Calculated properties

PET-MAD-S 1.6 (machine-learned potential) gives Cu2HgSiS4 (space group I-4) a volume of 19.3 Å^3/atom.
DFT-LDA predicts that zinc-blende gallium monophosphide (space group F-43m) (remark: without LO-TO splitting) has a maximum zone-center phonon frequency (no LO-TO splitting) of 366 cm^-1. As measured, it has a highest zone-centre phonon of 366 cm⁻¹ (300 K, infrared reflectivity).